LaOH (F-43m) by HSE06 hybrid DFT -> computed lowest direct bandgap 5.016 eV
α-magnesium pyrovanadate (P21/c), ε_[010] = -3%, uniaxial by r2SCANh -> computed lowest direct bandgap 4.551 eV, energy relative to the unstrained structure 4.919 meV/atom, applied uniaxial stress (σ > 0 for tension) -4.474 GPa
SnHfPb2O6 (P4/mmm) by evGW0@r2SCAN -> computed lowest direct bandgap 2.889 eV
K3ClBr2 (P-3m1) by SOGGA11-X -> computed lowest direct bandgap 7.013 eV
Hg3Cd5S8 (P3m1), P3m1-type order, 25% pairs of dissimilar atoms by TPSSh -> computed lowest direct bandgap 1.076 eV, median optical transition energy E_med 5.746 eV
C11H13ClN2O (P-1), ε_[100] = +1%, uniaxial by B3PW91 -> computed lowest direct bandgap 4.579 eV
scheelite-type barium tungsten oxide, ε_[001] = -2.4%, uniaxial by GW (G0W0@r2SCAN) -> computed lowest direct bandgap 7.241 eV
ZnInAsSe (R3m), +4.5% biaxial strain in the (0001) plane by AK13 -> computed lowest direct bandgap 1.069 eV
CdAg2Br2I2 (P1) by DSH -> computed lowest direct bandgap 4.142 eV
CIAs (Pmmn) by HSE06+D3 -> computed lowest direct bandgap 3.623 eV
SrPbH2O2ClBr (P3m1), +0.8% uniaxial strain along [11-20] by GLLB-SC -> computed lowest direct bandgap 6.104 eV
MgLaPS (R-3m) by B3PW91 -> computed lowest direct bandgap 3.074 eV
Mg2Cd3Se4Te (Imm2) by r2SCAN+D3(BJ)-ATM+SOC -> computed lowest direct bandgap 1.295 eV
ScSiSe3 (R-3), (0001) biaxial strain, ε = +4.5% by r2SCAN+D3(BJ) -> computed lowest direct bandgap 1.642 eV
TiCs2Br4I2 (Immm) by M08-HX -> computed lowest direct bandgap 5.131 eV
YScO3 (Pnma) by HSE06 hybrid DFT -> computed lowest direct bandgap 6.309 eV, median optical transition energy E_med 10.26 eV
GaCdPSe (R3m) by HSE06 hybrid DFT -> computed lowest direct bandgap 1.527 eV
Al2In3P5 (R3m) by r2SCAN-L -> computed lowest direct bandgap 1.595 eV [measured: Al2In3P5 (alloy, P63mc): band gap = 2.23 eV (nanostructure, 300 K, photoluminescence)]
C4H4N6S2 (C2/c), at 8 GPa by DFT-LDA -> computed lowest direct bandgap 3.182 eV
CdBeO2 (I-42d) by RS-DDH -> computed lowest direct bandgap 3.394 eV
CdZn3S4 (P-4m2) by HSE06 hybrid DFT -> computed lowest direct bandgap 2.980 eV [measured: Cd0.25Zn0.75S (alloy, P63mc): band gap = 3.2 eV (film, optical absorption)]
zinc carbodiimide (P63/mmc) by DD-PBE0 -> computed lowest direct bandgap 3.508 eV
HgCdTl4Si2Te8 (P-42m) by evGW0@r2SCAN -> computed lowest direct bandgap 1.453 eV, median optical transition energy E_med 4.181 eV
C20H10N4O2 (P-1), at 3 GPa by HSE06+D3(BJ) -> computed lowest direct bandgap 1.729 eV, hole conductivity effective mass (directional harmonic mean) 2.346 mₑ
C2H8CdI2N4Te2 (P21/c) by HSE06+D3 -> computed lowest direct bandgap 3.313 eV
RbTe (Pbam) by GW (G0W0@PBE) -> computed lowest direct bandgap 2.258 eV
SrCa2In4O9 (R32) by HSE06 hybrid DFT -> computed lowest direct bandgap 3.071 eV
YAuOS (Cmme), +2% biaxial strain in the (001) plane by evGW@r2SCAN -> computed lowest direct bandgap 1.144 eV
SnAu2F8 (P-1) by r2SCAN+rVV10 -> computed lowest direct bandgap 1.836 eV
Rb2MgZnF6 (Fm-3m) by TPSSh -> computed lowest direct bandgap 7.133 eV
copper(I) dicyanamide (Cmcm), +2% strain along the [001] axis, no transverse cell relaxation by PBEsol+D3(BJ) -> computed lowest direct bandgap 2.663 eV
AlSiSb (P3m1), (11-20) biaxial strain, ε = -3% by M06-2X -> computed lowest direct bandgap 2.283 eV